Calculated properties

## CeRu₄Sn₆ (I-42m)
SevenNet-l3i5 (machine-learned potential) results
volume: 21.6 Å³ per atom

## Sr₄Te₃Se₅ (P1)
DFT (PBEsol) results
volume: 30.7 Å³ per atom

## ScAg₈Zn₂ (C2/m)
DFT (PBEsol) results
volume: 16.4 Å³ per atom

## NaLuSe₂ (R-3m)
HSE06 hybrid DFT results
volume: 24.8 Å³ per atom

## HfZr₂TiS₈ (P2)
rev-vdW-DF2 results
volume: 21.4 Å³ per atom

## AgAlS2 (Pna21)
HSE06 hybrid DFT results
volume: 21.5 Å³ per atom
experiment: AgAlS2 (P3m1): volume 18.14 Å³/atom (diffraction)

## monoclinic HfO₂ (P2₁/c)
r²SCAN+D3(BJ) results
volume: 11.4 Å³ per atom
experiment: volume 11.53 Å³/atom (diffraction)

## Au12In3Sb (Fmm2)
PET-OMat-S (machine-learned potential) results
volume: 19.1 Å³ per atom

## Lu₃Se₂S₂ (P-1)
DFT (PBEsol) results
volume: 22.7 Å³ per atom

## Fe₆Co (I4/mmm)
PET-OMat-S (machine-learned potential) results
volume: 11.5 Å³ per atom

## V₆WO₁₂ (R-3)
PET-OMat-S (machine-learned potential) results
volume: 10.8 Å³ per atom

## InGeTe3 (P-31m)
r²SCAN+D3(BJ) results
volume: 31.9 Å³ per atom

## Fe4PdPtNi10 (P2/m)
r2SCAN meta-GGA results
volume: 11.5 Å³ per atom

## AlSiS₃ (P-31m)
DFT-LDA results
volume: 18.8 Å³ per atom

## Ba₂CaUO₆ (P2₁/c)
DFT (PBEsol) results
volume: 16.0 Å³ per atom

## Pd₅AuInSb (Amm2)
r2SCAN meta-GGA results
volume: 16.5 Å³ per atom